Calculated properties

Ba2HfS4 (space group I4/mmm), gap: G0W0, wavelength: 589, thickness: 500
functional: r2SCAN with independent particles and G0W0's gap, at long wavelengths
independent-particle refractive index in the long-wavelength limit: 2.38
long-wavelength birefringence in the independent-particle approximation: 0.025

gamma titanium monoaluminide
functional: r2SCAN meta-GGA
heat of formation: -0.4 eV/atom
experimental value: formation enthalpy = -72.7 kJ/mol

Sc₈C₃N (space group R3̄m, #166)
functional: r2SCAN, harmonic
lowest zone-center optical phonon frequency from r2SCAN (imaginary modes shown as negative): 172 cm-1
max. phonon frequency at q = 0 (r2SCAN, without NAC): 601 cm-1
r2SCAN minimum phonon frequency ω_min over cell-doubling modes (< 0 if imaginary): 64 cm-1
max. imag. phonon freq. (r2SCAN, listed as negative, 0 if none): 0 cm-1
highest r2SCAN phonon frequency: 609 cm-1
mean vibrational frequency from the r²SCAN functional: 306 cm-1

Ni₃₁Si₁₂ (space group P321, #150)
functional: r2SCAN meta-GGA
density ρ: 7.82 g/cc
energy relative to the most stable decomposition products: 2 meV per atom
E_coh per atom: 5.12 eV/atom
density of states at the Fermi level: 0.57 per eV per atom
experimental value: density = 7.58 g/cm³ (γ, Ni31Si12 type)